Simulation summary

compound	symmetry	system	method	remark	result	lab value
La<sub>2</sub>WO<sub>6</sub>	No. 19	+1% uniaxial deformation along [010]	SevenNet-0 (machine-learned potential)	-	elastic strain energy 0.509 meV/atom; uniaxial tensile stress (negative in compression) 1.071 GPa	-
PbSi3C4	Amm2	-	GGA-PBEsol	-	hole effective mass m<sub>h</sub>* harmonically averaged over directions 0.375 m0; G<sub>VRH</sub> 128.1 GPa; VRH-averaged elastic modulus E 311.1 GPa	-
ordered W<sub>0.5</sub>Mo<sub>0.5</sub>O<sub>3</sub>	No. 4	-	GGA-PBEsol	-	volume 13.8 Å³ per atom	-
TiNbCo<sub>4</sub>	No. 216	under biaxial strain of +0.75% in the (001) plane	GGA-PBE	-	volume 12.6 Å³ per atom	-
NaCu<sub>3</sub>Ru<sub>2</sub>S<sub>6</sub>	No. 12	-	GGA-PBE	-	length of lattice vector a 6.369 Å; lattice constant b 11.02 Å; lattice parameter c 7.296 Å; ρ<sub>calc</sub> 4.188 g/cm³; mean NN distance 2.242 Å; ∠(a, c) of the conventional cell 109.6 °	-
Cd<sub>4</sub>Hg<sub>2</sub>SSe<sub>5</sub>	No. 156	under biaxial strain of +0.8% in the (11-20) plane	Stillinger-Weber (force field)	-	elastic strain energy 1.148 meV/atom; mean in-plane normal stress in the tension-positive convention 0.824 GPa	-
rhombohedral antimony triiodide	-	-	PBE+D3(BJ)	-	static dielectric constant ε<sub>0</sub> 16.1	static permittivity 9.1 (at 3.75e8 Hz)
Sn<sub>4</sub>GeC<sub>3</sub>	No. 215	-	HSE	-	calculated bandgap 0.00 eV	-
ordered In<sub>0.75</sub>Ga<sub>0.25</sub>Se	No. 8	-	PBE+D3(BJ)	-	d<sub>min</sub>(Se–first shell) 2.484 Å; first-shell Se bond distance (max.) 2.682 Å	-
Ti2Sn2MoSe10	-	sheet	GGA-PBE	-	electronic density of states near the Fermi level (within about 0.2 eV) 0.494 states/eV per atom	-
chalcopyrite cadmium germanium phosphide	No. 122	+0.75% uniaxial deformation along [100]	PET-MAD-S 1.6+D3(BJ) (machine-learned potential)	-	volume 22.2 Å³ per atom	unstrained CdGeP2 (I-42d): volume 22.15 Å³/atom (diffraction)
wurtzite gallium phosphide	No. 186	-	PET-OMat-S+D3(BJ) (machine-learned potential)	-	volume 20.2 Å³ per atom	GaP (F-43m): volume 20.24 Å³/atom (diffraction)
Fe2Co3Ni3	Pmmm	-	SevenNet-0 (machine-learned potential)	-	lowest zone-center optical phonon frequency (negative if imaginary) 119.1 1/cm	-
Sr2Fe2OS2F2	I4/mmm	+2% uniaxial strain along [100], other dimensions held	PET-OMat-S (machine-learned potential)	-	elastic strain energy 2.912 meV/atom; uniaxial tensile stress (negative in compression) 2.613 GPa	-
YCo<sub>2</sub>Ge<sub>2</sub>	No. 139	-	GGA-PBE	-	electronic density of states near the Fermi level (within about 0.2 eV) 0.672 states/eV per atom	-
zirconium silicate (ZrSiO<sub>4</sub>)	No. 65	pressure: 12 GPa	MACE-MPA-0 (machine-learned potential)	-	lowest zone-center optical phonon frequency (negative if imaginary) 95.12 1/cm	-
gallium phosphate (GaPO<sub>4</sub>)	No. 82	-	r²SCAN	-	G<sub>VRH</sub> 20.24 GPa; VRH-averaged elastic modulus E 48.77 GPa; second-order elastic constant C<sub>11</sub> 62.69 GPa; second-order elastic constant C<sub>12</sub> -10.16 GPa; second-order elastic constant C<sub>13</sub> 23.41 GPa	-
BaMnPBi	No. 139	-	GGA-PBE	-	volume 27.6 Å³ per atom	-
niobium phosphide (NbP)	No. 187	using the MoP cell parameters	GGA-PBEsol	without LO-TO splitting	highest optical phonon frequency at Γ 430 1/cm	unstrained NbP (I41md): highest zone-centre phonon 391 cm⁻¹ (single crystal, Raman at room temperature)
InGaTe2	I222	+2% uniaxial strain along [100], other dimensions held	GGA-PBEsol	-	calculated bandgap 0.00 eV	-
Ag<sub>2</sub>ZnPbS<sub>4</sub>	No. 121	under biaxial strain of +1.2% in the (100) plane	SevenNet-l3i5 (machine-learned potential)	-	elastic strain energy 0.823 meV/atom; mean in-plane normal stress in the tension-positive convention 0.457 GPa	-
Na<sub>3</sub>BiMn<sub>2</sub>O<sub>6</sub>	No. 70	-	r²SCAN	-	magnetic moment per atom 0.00 Bohr magnetons per atom	-
PdTaNbSe<sub>6</sub>	No. 8	under biaxial strain of +0.75% in the (001) plane	r²SCAN+rVV10	-	electronic density of states near the Fermi level (within about 0.2 eV) 0.147 states/eV per atom; elastic strain energy 0.843 meV/atom; mean in-plane normal stress in the tension-positive convention 0.759 GPa	-
ordered Hf<sub>0.5</sub>Ti<sub>0.5</sub>O<sub>2</sub>	No. 109	under biaxial strain of +0.75% in the (001) plane	TPSS	-	electron effective mass 1.35 m0	-